As measured, AlNbO4 (C2/m) has a thermal conductivity of 2 W/(m K) (polycrystal, 90.6% dense, 298 K, laser flash with DSC heat capacity). tetragonal aluminum niobate (I-4m2) was studied in DFT (PBEsol) (remark: doubtful: two programs disagree under PBEsol), where its mean phonon thermal conductivity κph at a temperature of 300 K equals 14.81 W/(m·K), its lattice thermal conductivity perpendicular to the c axis at 300 K equals 17.51 W/(m·K), its c-axis lattice thermal conductivity at 300 K equals 9.408 W/(m·K) and its directionally averaged lattice thermal conductivity at 300 K without isotope scattering equals 14.82 W/(m·K).
hexagonal CsZnAs (P-6m2) was studied in DFT (r2SCAN), where its mean phonon thermal conductivity κph at a temperature of 300 K equals 3.106 W/(m·K), its lattice thermal conductivity perpendicular to the c axis at 300 K equals 3.798 W/(m·K), its c-axis lattice thermal conductivity at 300 K equals 1.722 W/(m·K) and its directionally averaged lattice thermal conductivity at 300 K without isotope scattering equals 3.146 W/(m·K).
Within DFT (PBEsol), orthorhombic selenium trioxide (Pnna) (remark: doubtful: two programs disagree under PBEsol) is found to have a mean phonon thermal conductivity κph at a temperature of 300 K of 14.24 W/(m·K) and a directionally averaged lattice thermal conductivity at 300 K without isotope scattering of 14.47 W/(m·K).
Experimentally, unstrained MgTiO3 (R-3) has a thermal conductivity of 6.7 W/(m K) (ceramic, 298 K, 1.7% porosity) and a thermal conductivity of 7.53 W/(m K) (commercial dielectric ceramic grade). Within PET-OMAD-S (machine-learned potential), LiNbO3-type MgTiO3 (R3c) (-1% uniaxial strain along [0001]) is found to have a mean phonon thermal conductivity κph at a temperature of 300 K of 11.40 W/(m·K), a lattice thermal conductivity perpendicular to the c axis at 300 K of 11.52 W/(m·K), a c-axis lattice thermal conductivity at 300 K of 11.18 W/(m·K) and a directionally averaged lattice thermal conductivity at 300 K without isotope scattering of 11.52 W/(m·K).
Within DFT (r2SCAN), Sr4TeS3 (Pm-3m) is found to have a mean phonon thermal conductivity κph at a temperature of 300 K of 4.688 W/(m·K) and a directionally averaged lattice thermal conductivity at 300 K without isotope scattering of 4.730 W/(m·K).
trigonal In5AlAs6 (P3m1) was studied in PET-OMAD-S (machine-learned potential), where its mean phonon thermal conductivity κph at a temperature of 300 K equals 12.12 W/(m·K), its lattice thermal conductivity perpendicular to the c axis at 300 K equals 13.04 W/(m·K), its c-axis lattice thermal conductivity at 300 K equals 10.28 W/(m·K) and its directionally averaged lattice thermal conductivity at 300 K without isotope scattering equals 12.14 W/(m·K).
tetragonal SrBrCl (P4/mmm) (2/2 superlattice) was studied in PET-MAD-S 1.6 (machine-learned potential), where its mean phonon thermal conductivity κph at a temperature of 300 K equals 1.431 W/(m·K), its lattice thermal conductivity perpendicular to the c axis at 300 K equals 1.607 W/(m·K), its c-axis lattice thermal conductivity at 300 K equals 1.077 W/(m·K) and its directionally averaged lattice thermal conductivity at 300 K without isotope scattering equals 1.433 W/(m·K).
In the lab, AlSb (F-43m) shows a thermal conductivity of 60 W/(m K) (298 K, undoped). Within PET-OMat-S (machine-learned potential), zinc-blende aluminum antimonide (+1.6% (110) biaxial strain) is found to have a mean phonon thermal conductivity κph at a temperature of 300 K of 38.84 W/(m·K) and a directionally averaged lattice thermal conductivity at 300 K without isotope scattering of 40.48 W/(m·K).
Within PET-OMAD-S (machine-learned potential), cubic Ca3MgSe4 (P-43m) is found to have a mean phonon thermal conductivity κph at a temperature of 300 K of 1.928 W/(m·K) and a directionally averaged lattice thermal conductivity at 300 K without isotope scattering of 1.946 W/(m·K).
tetragonal ordered Mg0.5Zn0.5O (P4/mmm) (at 15 GPa) was studied in DFT (r2SCAN), where its mean phonon thermal conductivity κph at a temperature of 300 K equals 38.46 W/(m·K), its lattice thermal conductivity perpendicular to the c axis at 300 K equals 38.26 W/(m·K), its c-axis lattice thermal conductivity at 300 K equals 38.84 W/(m·K) and its directionally averaged lattice thermal conductivity at 300 K without isotope scattering equals 40.44 W/(m·K).
Experimentally, Ga2O3 (β, C2/m) has a thermal conductivity of 21 W/(m K). Within PET-OMAD-S+D3(BJ) (machine-learned potential), rhombohedral gallium oxide (R-3) is found to have a mean phonon thermal conductivity κph at a temperature of 300 K of 6.962 W/(m·K), a lattice thermal conductivity perpendicular to the c axis at 300 K of 7.873 W/(m·K), a c-axis lattice thermal conductivity at 300 K of 5.140 W/(m·K) and a directionally averaged lattice thermal conductivity at 300 K without isotope scattering of 6.991 W/(m·K).
2H-YCuO2 (P6_3/mmc) (-0.8% (10-10) biaxial strain) was studied in PET-OMat-S (machine-learned potential), where its mean phonon thermal conductivity κph at a temperature of 300 K equals 16.65 W/(m·K), its lattice thermal conductivity perpendicular to the c axis at 300 K equals 15.23 W/(m·K), its c-axis lattice thermal conductivity at 300 K equals 19.50 W/(m·K) and its directionally averaged lattice thermal conductivity at 300 K without isotope scattering equals 16.79 W/(m·K).
When ZnO (P63mc) is measured, the thermal conductivity is 54 W/(m K) (300 K, handbook value). cubic zinc oxide (F-43m) was studied in DFT (PBEsol) (remark: doubtful), where its mean phonon thermal conductivity κph at a temperature of 300 K equals 50.88 W/(m·K) and its directionally averaged lattice thermal conductivity at 300 K without isotope scattering equals 56.98 W/(m·K).
trigonal Al2BAs3 (P3m1) was studied in PET-OMAD-S (machine-learned potential), where its mean phonon thermal conductivity κph at a temperature of 300 K equals 28.42 W/(m·K), its lattice thermal conductivity perpendicular to the c axis at 300 K equals 30.79 W/(m·K), its c-axis lattice thermal conductivity at 300 K equals 23.66 W/(m·K) and its directionally averaged lattice thermal conductivity at 300 K without isotope scattering equals 28.58 W/(m·K).
As measured, LiAlO2 (P41212) has a thermal conductivity of 13.5 W/(m K) (300 K, experimental value quoted from Ortiz et al.). layered alpha-lithium aluminate was studied in DFT (PBEsol), where its mean phonon thermal conductivity κph at a temperature of 300 K equals 24.23 W/(m·K), its lattice thermal conductivity perpendicular to the c axis at 300 K equals 31.29 W/(m·K), its c-axis lattice thermal conductivity at 300 K equals 10.10 W/(m·K) and its directionally averaged lattice thermal conductivity at 300 K without isotope scattering equals 25.25 W/(m·K).
Within DFT (r2SCAN), GaBAs2 (P-4m2) (at 9 GPa) (remark: doubtful: two programs disagree under PBEsol) is found to have a mean phonon thermal conductivity κph at a temperature of 300 K of 73.91 W/(m·K), a c-axis lattice thermal conductivity at 300 K of 63.26 W/(m·K) and a directionally averaged lattice thermal conductivity at 300 K without isotope scattering of 77.78 W/(m·K).